## titanium silicon carbide MAX phase
BEEF-vdW results
shear modulus of a randomly oriented polycrystal: 141 GPa
isotropic Young's modulus: 338 GPa
orientation-averaged Poisson's ratio: 0.197
C11: 363 GPa
C12: 88.1 GPa
C13: 104 GPa
experiment: shear modulus 133 GPa (approximate), Young's modulus 339 GPa (polycrystal), Poisson's ratio 0.2 (polycrystal)